A two-dimensional (2D) nanosheet of monoclinic Ga3Se2S [Cm] (2 layers) was studied in HSE06@PBE (remark: doubtful), where its VBM depth below vacuum equals 6.19 eV.

Within PBE, the (1 1 1) surface plane of cubic Fe [Fm-3m] (9.8 Å film) (remark: doubtful) is found to have a D(E) averaged from about 0.2 eV below to about 0.2 eV above EF of 1.923 states/eV per atom.

Within PBEsol, a neutral P vacancy (next to 1 Al, 1 Ga and 2 In) in InGaAlP3 [Cm] (under +1.6% of biaxial strain in the (100) plane (on the ordered crystal's own axes), 36-atom cell) is found to have a mean outward relaxation of the nearest neighbours around the defect of -0.191 Å and a maximum host-atom displacement of 0.418 Å.

Within PBE, AlB2-type HfB2 is found to have an average volume per atom of 10.0 Å³ per atom. Measurements on HfB2 (P6/mmm) find a volume of 9.90 Å³/atom (diffraction).

Within GLLB-SC, trigonal ordered ZnSe0.5Te0.5 [P3m1] is found to have a calculated energy band gap of 1.22 eV. In experiments on ZnSe0.5Te0.5 (alloy, F-43m), the band gap is 2.12 eV.

rhombohedral CdTl3InAs4Se [R3m] was studied in MACE-MPA-0+D3(BJ) (machine-learned potential), where its formation energy equals -0.04 eV per atom.

Ag substituting for Ni (site 2 of 3) in Pt4Ni3 [Cm] (8.33% Ag) was studied in PBEsol, where its D(E) averaged from about 0.4 eV below to about 0.4 eV above EF equals 1.430 states/eV per atom, its spin polarisation near the Fermi level equals -38.47 %, its total magnetization of the cell equals 11.32 μ_B and its maximum site-projected spin moment equals 0.782 μ_B.

rhombohedral SbAsI6 [R3] was studied in PBE+D3(BJ), where its calculated energy band gap equals 1.87 eV.

Within vdW-DF-cx, Ta2PdSe6 [C2/m] is found to have a D(E) averaged from about 0.2 eV below to about 0.2 eV above EF of 0.145 states/eV per atom.

The (0 1 0) surface plane of orthorhombic Ca3Au [Pnma] (14.6 Å film) was studied in r²SCAN, where its work function φ equals 2.73 eV.

Within LDA, trigonal Pt2STe2Se [P3m1] is found to have a D(E) averaged from about 0.4 eV below to about 0.4 eV above EF of 0.291 states/eV per atom.

Within PBE, the (1 0 0) surface plane of orthorhombic HfV3 [Cmmm] (9.2 Å film) is found to have a specific surface energy of 1.89 J/m².

Within PBE, rhombohedral In2AlGaO6 [R3] is found to have a directional harmonic mean hole mass ⟨1/mh*⟩⁻¹ of 1.716 m_e.

Within r²SCAN, a neutral Si-on-Ti antisite in TiSi [Cmmm] (32-atom cell) is found to have a D(E) averaged from about 0.4 eV below to about 0.4 eV above EF of 0.546 states/eV per atom.

A film with its surfaces parallel to the (11-20) planes of SrGe2 (about 8 Å thick, with La for the outermost Sr) was studied in PBE, where its average nearest-neighbour interatomic distance equals 2.777 Å, its thickness d from the bottommost to the topmost atom equals 6.671 Å and its nearest-neighbor distance between a substituted site and the rest of the film equals 3.168 Å.

The (1 0 0) surface plane of orthorhombic CdZn2S2Se [Imm2] (7.9 Å film) was studied in PBEsol, where its electron affinity (EA) equals 3.97 eV.

The (001) surface of Ag [Fm-3m] (4.1 Å film) was studied in LDA (remark: doubtful: it includes the strain energy of another functional's geometry), where its specific surface energy equals 1.32 J/m². Experimentally, Ag (Fm-3m) has a mean surface energy of 1.14 J/m².

trigonal MgZn2Si3N6 [P31m] was studied in HSE06+D3(BJ), where its calculated energy band gap equals 2.18 eV.

Within r²SCAN, the (100) surface of NiCu2 [Immm] (5.0 Å film) (remark: doubtful) is found to have a D(E) averaged from about 0.2 eV below to about 0.2 eV above EF of 0.704 states/eV per atom.

tetragonal ordered Sc0.5In0.5N [P4/mmm] was studied in r2SCAN+rVV10, where its average volume per atom equals 12.0 Å³ per atom.

Within HSE06@PBE, the (0 1 0) surface plane of monoclinic SiO2 [Cc] (13.2 Å film) is found to have a VBM depth below vacuum of 7.90 eV. When SiO2 (amorphous) is measured, the ionisation energy is 9.4 eV.

monoclinic SnGe3AsS2Cl [Pm] was studied in LDA, where its formation energy equals -0.30 eV per atom.

Within LDA, Ge substituting for P in TiPBr [P3m1] (1 in 9) (remark: doubtful: the moment doesn't fit the electron count, so bands are partly filled on this k-mesh) is found to have a total magnetization of the cell of 0.851 μ_B and a maximum site-projected spin moment of 0.121 μ_B.

hexagonal Pt2Sn3 [P63/mmc] was studied in LDA, where its D(E) averaged from about 0.2 eV below to about 0.2 eV above EF equals 0.341 states/eV per atom.